Simulation summary

When Ti3WRu3Co (P4mm) is calculated with CHGNet 0.3.0 (machine-learned potential), the single-crystal elastic constant C44 is 19.85 GPa, the Poisson's ratio (Voigt–Reuss–Hill average) is 0.447, the polycrystalline longitudinal elastic wave velocity vl is 4.846 km s⁻¹, the polycrystalline transverse sound velocity is 1.504 km s⁻¹ and the Debye characteristic temperature from elastic data is 209.7 K.
In experiments on HgSe (F-43m), the Poisson's ratio is 0.361 (isotropic average of measured elastic constants). In experiments on HgSe (zinc blende, F-43m), the Debye temperature is 152 K (from elastic constants). We ran DFT-PBEsol on HgSe (R3m) and found that its single-crystal elastic constant C44 is 11.89 GPa, its Poisson's ratio (Voigt–Reuss–Hill average) is 0.374, its polycrystalline longitudinal elastic wave velocity vl is 2.958 km s⁻¹, its polycrystalline transverse sound velocity is 1.327 km s⁻¹ and its Debye characteristic temperature from elastic data is 145.0 K.
When CSi5 (R32) is calculated with DFT-PBEsol, the single-crystal elastic constant C44 is 53.36 GPa, the Poisson's ratio (Voigt–Reuss–Hill average) is 0.233, the Vickers hardness (empirical model) is 10.88 GPa, the polycrystalline longitudinal elastic wave velocity vl is 8.880 km s⁻¹, the polycrystalline transverse sound velocity is 5.242 km s⁻¹ and the Debye characteristic temperature from elastic data is 685.0 K.
When YCuCoGe2 (I-4m2) is calculated with MACE-MPA-0 (machine-learned potential), the single-crystal elastic constant C44 is 56.81 GPa, the Poisson's ratio (Voigt–Reuss–Hill average) is 0.305, the polycrystalline longitudinal elastic wave velocity vl is 4.919 km s⁻¹, the polycrystalline transverse sound velocity is 2.606 km s⁻¹ and the Debye characteristic temperature from elastic data is 340.5 K.
We ran SevenNet-l3i5 (machine-learned potential) on IrCo3Pt (R3m) and found that its single-crystal elastic constant C44 is 72.60 GPa, its Poisson's ratio (Voigt–Reuss–Hill average) is 0.334, its polycrystalline longitudinal elastic wave velocity vl is 5.006 km s⁻¹, its polycrystalline transverse sound velocity is 2.502 km s⁻¹ and its Debye characteristic temperature from elastic data is 355.6 K.
When CoAg7 (Fm-3m) is calculated with DFT-HSE06 (remark: not the ground state), the single-crystal elastic constant C44 is 54.93 GPa, the largest local spin magnetic moment μ_spin is 2.100 μB, the Poisson's ratio (Voigt–Reuss–Hill average) is 0.321, the polycrystalline longitudinal elastic wave velocity vl is 3.798 km s⁻¹, the polycrystalline transverse sound velocity is 1.951 km s⁻¹ and the Debye characteristic temperature from elastic data is 251.9 K.
We ran PET-MAD-S 1.6 (machine-learned potential) on CuAlBr4 (cuprous aluminum tetrabromide) (I-4) (with the lattice vectors of CuGaBr4) and found that its single-crystal elastic constant C44 is 12.20 GPa, its Poisson's ratio (Voigt–Reuss–Hill average) is 0.215, its polycrystalline longitudinal elastic wave velocity vl is 2.355 km s⁻¹, its polycrystalline transverse sound velocity is 1.418 km s⁻¹ and its Debye characteristic temperature from elastic data is 150.6 K.
We ran SevenNet-0 (machine-learned potential) on Pd4CuNiIn6 (I4/mmm) and found that its single-crystal elastic constant C44 is 21.01 GPa, its Poisson's ratio (Voigt–Reuss–Hill average) is 0.460, its polycrystalline longitudinal elastic wave velocity vl is 3.596 km s⁻¹, its polycrystalline transverse sound velocity is 0.979 km s⁻¹ and its Debye characteristic temperature from elastic data is 128.1 K.
Measurements on LaAlO3 (R-3c) find a C44 of 121 GPa (Brillouin scattering and ultrasound). When rhombohedral lanthanum aluminum oxide (R-3c) is calculated with DFT-HSE06 (remark: doubtful: the cell is unstable against strain in DFT), the single-crystal elastic constant C44 is 112.6 GPa, the Poisson's ratio (Voigt–Reuss–Hill average) is 0.298, the polycrystalline longitudinal elastic wave velocity vl is 6.996 km s⁻¹, the polycrystalline transverse sound velocity is 3.751 km s⁻¹ and the Debye characteristic temperature from elastic data is 563.8 K.
We ran MACE-MPA-0 (machine-learned potential) on Nb2Ir2GaBi (I-42d) (with the lattice vectors of Nb2Co2GaBi) and found that its single-crystal elastic constant C44 is 51.48 GPa, its Poisson's ratio (Voigt–Reuss–Hill average) is 0.430, its polycrystalline longitudinal elastic wave velocity vl is 5.527 km s⁻¹, its polycrystalline transverse sound velocity is 1.934 km s⁻¹ and its Debye characteristic temperature from elastic data is 253.1 K.
We ran DFT-PBEsol on Cu2AuAl (P4/mmm) (with the lattice vectors of Pd2AuAl) and found that its single-crystal elastic constant C44 is 50.73 GPa.
We ran SevenNet-0 (machine-learned potential) on Hf2Zr2O (P4/mmm) and found that its single-crystal elastic constant C44 is 56.91 GPa, its Poisson's ratio (Voigt–Reuss–Hill average) is 0.324, its polycrystalline longitudinal elastic wave velocity vl is 4.758 km s⁻¹, its polycrystalline transverse sound velocity is 2.430 km s⁻¹ and its Debye characteristic temperature from elastic data is 307.1 K.